crystal; space group; system; theory; result; observed
ZrNi₂Si₂; #139; -1.5% biaxial strain in the (110) plane; DFT (PBEsol); atomic volume 13.2 Å³ per atom; unstrained ZrNi2Si2 (I4/mmm): volume 13.61 Å³/atom (diffraction)
Bi2Ti4O11; C2/m; +2% biaxial strain in the (001) plane; DD-r²SCANH; theoretical VBM–CBM gap 3.89 eV; unstrained Bi2Ti4O11 (monoclinic, C2/c): optical gap 3.24 eV (powder, UV-Vis diffuse reflectance)
InGa₃NP₂As; #25; +3% biaxial strain in the (001) plane; evGW0@r²SCAN; theoretical VBM–CBM gap 0.75 eV; -
discandium carbide; #166; -; DFT (PBEsol); electronic DOS in a window of about ±0.4 eV centered on the Fermi energy 0.759 states/eV per atom; -
TaCuGe; #129; -; DFT (PBEsol); electrical resistivity at 300 K 36.6 μΩ·cm; -
Si₅CGe₄; #119; +1.2% shear strain between [110] and [001]; HSE03; theoretical VBM–CBM gap 0.00 eV; -
NdGeBi; #63; -; DFT (r2SCAN); "electronic DOS in a window of about ±0.2 eV centered on the Fermi energy 0.807 states/eV per atom; electron spin polarization in an energy window around E_F 63.83 %; largest local spin magnetic moment μ_spin 3.267 μB"; -
MgSnZn₂Te₄; #82; -; DFT (PBEsol); "minimum optical phonon frequency ω_min at the Γ point (imaginary modes negative) 29.82 cm^-1; ε_∞ (isotropic average) 9.804; directionally averaged long-wavelength refractive index 3.131"; -
MgZn₃Se₄; #38; -; DFT (r2SCAN); "hole effective mass (harmonic mean over directions) 0.517 m0; highest Gamma-point phonon wavenumber of the calculated cell 314.8 cm^-1; mixing enthalpy with respect to P42/mnm MgSe and P42/mnm ZnSe 11.59 meV per atom"; -
MgCu₂SiS₄; #31; +1.5% biaxial strain in the (001) plane, other dimensions held; DFT (PBEsol); theoretical VBM–CBM gap 1.58 eV; unstrained MgCu2SiS4 (Pmn21): band gap 3.2 eV (powder, UV/Vis/NIR diffuse reflectance)
Rb₂MgCdF₆; #225; -; DFT (PBEsol); ε_s 8.2; -
Pb₄S₂SeTe; #119; -; r²SCAN+SOC; formation energy -0.49 eV atom⁻¹; -